{"compound": "KCNS", "system": "(010) film, about 13 Å thick, with Se for the outermost S", "method": "MS2", "electron affinity [eV]": 1.58}
{"compound": "monoclinic CsVCl6 (010)", "space_group": "C2/m", "system": "d_slab = 17.2 Å", "method": "HSE03", "computed band gap [eV]": 1.71}
{"compound": "orthorhombic La2Pd4Sn3Ge", "space_group": "C222", "system": "Mg_Sn (4-fold site), 1 out of 9", "method": "r²SCAN+D3(BJ)", "DOS near EF (about ±0.4 eV) [states/eV per atom]": 0.535}
{"compound": "tetragonal Sc3BiTe2 (110)", "space_group": "I4/mmm", "system": "d_slab = 11.7 Å", "method": "r²SCAN+SOC", "remark": "doubtful: it includes the strain energy of another functional's geometry", "surface energy per unit area [J/m^2]": 0.35}
{"compound": "orthorhombic TiCo5 (100)", "space_group": "Cmmm", "system": "d_slab = 7.0 Å", "method": "MEAM (force field)", "surface energy per unit area [J/m^2]": 2.47}
{"compound": "tungstenite (WS2)", "space_group": "P63/mmc", "system": "Si_W, 1 out of 8", "method": "r²SCAN+D3(BJ)", "substitutional energy [eV]": 4.27}
{"compound": "monoclinic CdHgZn6Te8", "space_group": "Cm", "method": "r2SCAN meta-GGA", "hole conductivity effective mass (directional harmonic mean) [mₑ]": 0.270}
{"compound": "TiCo", "space_group": "Cmcm", "method": "optB88-vdW", "remark": "doubtful: it includes the strain energy of another functional's geometry", "E_f [eV per atom]": -0.45, "expt.": "TiCo (Pm-3m): formation enthalpy -82.6 kJ/mol (298 K, direct synthesis calorimetry)"}
{"compound": "triclinic Ge4Bi2TaNbO12", "space_group": "P1", "method": "r²SCAN+rVV10", "electron band mass [mₑ]": 1.47}
{"compound": "CaPdPtGe2", "space_group": "I-4m2", "system": "(100) surface, 4.3 Å film", "method": "r2SCAN meta-GGA", "surface energy per unit area [J/m^2]": 0.96}
{"compound": "orthorhombic-I ZrO2 (010)", "space_group": "Pbca", "system": "d_slab = 5.0 Å", "method": "rigid-ion Morse (force field)", "surface energy per unit area [J/m^2]": 2.76, "expt.": "ZrO2 (monoclinic, P21/c): mean surface energy 2.9 J/m² (surface enthalpy, hydrated surface, averaged over facets, calorimetry on nanoparticles)"}
{"compound": "orthorhombic AgNCO", "space_group": "Cmcm", "system": "neutral v_N, 32 atoms per supercell, pure elements as reference", "method": "DFT-LDA", "remark": "doubtful: it includes the strain energy of another functional's geometry", "formation energy [eV]": -0.45}
{"compound": "tetragonal AgCu2Zn3 (110)", "space_group": "P4/mmm", "system": "d_slab = 4.0 Å", "method": "WC", "workfunction [eV]": 4.35}
{"compound": "tetragonal Zr2Ni2Sn (100)", "space_group": "P42/mnm", "system": "d_slab = 14.0 Å", "method": "SOGGA", "workfunction [eV]": 3.63}
{"compound": "Pt5TlP", "space_group": "P4/mmm", "system": "neutral Tl-on-Pt antisite (11-fold site), 28-atom cell", "method": "r2SCAN meta-GGA", "maximum host-atom displacement Δr_max [Å]": 0.195}
{"compound": "SnZnSe2", "space_group": "P63mc", "system": "sheet, 1 layer", "method": "r2SCAN meta-GGA", "computed direct band gap [eV]": 1.695}
{"compound": "cubic MgRuNiGa", "space_group": "F-43m", "system": "neutral v_Ni, 32 atoms per supercell, pure elements as reference", "method": "DFT-LDA", "remark": "doubtful: it includes the strain energy of another functional's geometry", "formation energy [eV]": 1.21}
{"compound": "cubic TiTaMoRu", "space_group": "F-43m", "system": "Hf_Mo, 1 out of 8", "method": "r2SCAN meta-GGA", "substitutional energy [eV]": 0.88}
{"compound": "FeCoNi3Pt3", "space_group": "C2/m", "method": "DFT (PBEsol)", "DOS near EF (about ±0.4 eV) [states/eV per atom]": 1.167, "spin polarization near the Fermi level [%]": -55.20, "Hill shear modulus [GPa]": 112.3, "E_VRH [GPa]": 291.7, "highest Gamma-point phonon wavenumber of the calculated cell [1/cm]": 266.8, "maximum spin magnetic moment on a single atom [Bohr magnetons]": 3.021}
{"compound": "triclinic Ni2Cu13", "space_group": "P-1", "method": "PET-OMat-S (machine-learned potential)", "remark": "without LO-TO splitting", "highest Γ-point phonon frequency [1/cm]": 250}
{"compound": "rhombohedral Ga6AsP5", "space_group": "R3", "method": "r2SCAN meta-GGA", "computed band gap [eV]": 1.61}
{"compound": "rhombohedral La2FeAlO6", "space_group": "R-3", "system": "neutral Al_Fe, 40-atom simulation cell", "method": "r2SCAN meta-GGA", "remark": "not the ground state", "average nearest-neighbor outward relaxation at the defect site [Å]": -0.078, "maximum host-atom displacement Δr_max [Å]": 0.115}
{"compound": "tetragonal V4Ru3Co (110)", "space_group": "P4/mmm", "system": "d_slab = 8.4 Å", "method": "DFT (PBEsol)", "workfunction [eV]": 4.72}
{"compound": "Pb2CdSeTe2", "space_group": "P-3m1", "system": "neutral Te-on-Pb antisite, 24-atom cell, from the pure elements", "method": "r²SCAN+rVV10+SOC", "remark": "doubtful: it includes the strain energy of another functional's geometry", "formation energy [eV]": 1.39}